Calculated properties

Sr4PtAu3As4 in P63/mmc, No. 194 was studied in MACE-MPA-0 (machine-learned potential), where its heat of formation equals -0.95 eV per atom.
Within DFT (LDA), Cd2HgTe3 in Pm (remark: doubtful: it includes the strain energy of another functional's geometry) is found to have a heat of formation of -0.27 eV per atom.
Within DFT (LDA), HfZr2TiSe8 in P2/m, No. 10 (remark: doubtful: it includes the strain energy of another functional's geometry) is found to have a heat of formation of -1.33 eV per atom.
Within PBE+D4, a 2D sheet of Bi2TeSe2 in C2/m, No. 12 (1 layer) is found to have a heat of formation of -0.25 eV per atom.
A sheet of Ge4SSeTe2 in Pm (1 layer) was studied in DFT (LDA) (remark: doubtful: it includes the strain energy of another functional's geometry), where its heat of formation equals -0.08 eV per atom.
Within DFT-r2SCAN, ZrTa7C8 in P2/m, No. 10 is found to have a heat of formation of -0.78 eV per atom.
SnGeSi4O12 in C2 was studied in DFT-PBEsol, where its heat of formation equals -2.42 eV per atom.
Si4Ge3C in P3m1, No. 156 was studied in AM05 (remark: doubtful: it includes the strain energy of another functional's geometry), where its heat of formation equals 0.28 eV per atom.
Within SevenNet-0 (machine-learned potential), Ti5NbRu6 in I4/mmm, No. 139 is found to have a heat of formation of -0.70 eV per atom.
Within MACE-MPA-0 (machine-learned potential), Nb8FeCoSi2 in P422, No. 89 is found to have a heat of formation of -0.35 eV per atom.
Within DFT-r2SCAN, Ge2Sc2Te5 in Cm, No. 8 (remark: doubtful: it includes the strain energy of another functional's geometry) is found to have a heat of formation of -0.77 eV per atom.
Cd2SeTe in P3m1, No. 156 was studied in DFT-PBEsol, where its heat of formation equals -0.45 eV per atom.
Within LAK, CsHgSbS3 in Cmc21 (remark: doubtful: it includes the strain energy of another functional's geometry) is found to have a heat of formation of -0.50 eV per atom.
Within MACE-MPA-0 (machine-learned potential), YAuTi2O6 in Pmn21, No. 31 is found to have a heat of formation of -2.72 eV per atom.
A 2D sheet of Pd2TeSe3 in P21, No. 4 (1 layer) was studied in DFT-r2SCAN (remark: doubtful: it includes the strain energy of another functional's geometry), where its heat of formation equals -0.25 eV per atom.
Within r²SCAN+D4, Zn6Se2STe3 in P31m, No. 157 (remark: doubtful: it includes the strain energy of another functional's geometry) is found to have a heat of formation of -0.67 eV per atom.
Within PET-MAD-S 1.6 (machine-learned potential), Au2PbP2 in Cmcm, No. 63 is found to have a heat of formation of -0.17 eV per atom.
Within rev-vdW-DF2, W2Mo2S7Se in P3m1, No. 156 is found to have a heat of formation of -0.95 eV per atom.
hexagonal La2O2S in P-3m1 was studied in WC (remark: doubtful: it includes the strain energy of another functional's geometry), where its heat of formation equals -3.31 eV per atom. Experiment gives it a formation enthalpy of -1724 kJ/mol (powder, average of compiled experimental values).
Within DFT-PBE, VSnO4 in I41md, No. 109 is found to have a heat of formation of -1.94 eV per atom.
rock-salt HfC in Fm-3m was studied in SCAN (remark: doubtful: it includes the strain energy of another functional's geometry), where its heat of formation equals -1.09 eV per atom. In experiments on HfC (Fm-3m), the formation enthalpy is -230.3 kJ/mol (B1, 298 K).
Within DFT-PBEsol, CuInW2O8 in C2/c, No. 15 is found to have a heat of formation of -1.85 eV per atom.
Within DFT-PBEsol, ZrGa2-type TiAl2 is found to have a heat of formation of -0.44 eV per atom.
SrIn2 in P63/mmc, No. 194 was studied in SevenNet-0 (machine-learned potential), where its heat of formation equals -0.45 eV per atom.